First-principles data

cobalt digermanide (CoGe₂) [Cmce] by HSE => energy of formation 0.0 eV per atom
As2 Mg2 Mn1 O8 [P1̄] by AM05 (remark: doubtful: it includes the strain energy of another functional's geometry) => energy of formation -1.6 eV per atom
Co1 In1 Ta1 Ti1 [P4mm] by PET-OMat-S (machine-learned potential) => energy of formation -0.1 eV per atom
In4 Sb2 Se1 Sn1 [Ama2] by TPSSh (remark: doubtful: it includes the strain energy of another functional's geometry) => energy relative to the I-42m order 8.591 meV/atom
Co1 Fe1 Sc2 [P4/mmm] by RPA@PBEsol (remark: doubtful: it includes the strain energy of another functional's geometry) => energy of formation -0.1 eV per atom
C₁₄H₁₂O₈S₄ [P1̄] by PET-OMat-S+D3(BJ) (machine-learned potential) => volume 11 Å³ per atom [lab value: volume 11.43 Å³/atom (100 K, diffraction)]
CsNaCd2P2 [P4mm] by MACE-MPA-0 (machine-learned potential) => elastic constant C11 51.01 GPa, elastic constant C12 8.57 GPa, elastic constant C13 7.54 GPa, elastic constant C33 18.11 GPa, elastic constant C44 -7.87 GPa
Ga1 In1 O6 W1 [P3̄1c], -0.5% uniaxial strain along [0001] by r²SCAN => energy relative to the unstrained cell 0.192 meV/atom, uniaxial stress, positive in tension -0.789 GPa